| crystal | space group | system | measured | functional | volume [A^3/atom] |
|---|---|---|---|---|---|
| PbZrBa2O6 | Fm-3m | -1% (111) biaxial strain | - | GGA-PBEsol | 15 |
| ZrCe | R-3m | +0.5% (0001) biaxial strain | - | GGA-PBE | 26 |
| B2 MgLa | - | - | volume 31.29 Å³/atom (diffraction) | GGA-PBE | 31 |
| YScN2 | R-3m | - | - | LDA | 12 |
| Au2Cu | P-3m1 | -0.75% biaxial strain in the (0001) plane | - | SevenNet-l3i5 (machine-learned potential) | 16 |
| TiZrCaSrO6 | P4/n | - | - | GGA-PBE | 13 |
| ordered Ge0.5Si4.5C | Pm | uniaxially strained by +1% along [100] | - | GGA-PBEsol | 16 |
| HgCdSSe | P3m1 | at 4 gigapascals | - | Stillinger-Weber (force field) | 25 |